C3H8ClNO4 (P21/c): calculated and measured properties

Volume: calculated: r²SCAN+D3(BJ) 8.925 Å³/atom; r²SCAN+D3(BJ)-ATM 9.009 Å³/atom; rVV10 9.028 Å³/atom; SCAN+rVV10 8.619 Å³/atom; r²SCAN+rVV10 8.81 Å³/atom; SevenNet-l3i5+D3(BJ) (machine-learned potential) 8.875 Å³/atom; HSE06+D3 9.097 Å³/atom | lab: 9.71 Å³/atom (293 K, diffraction)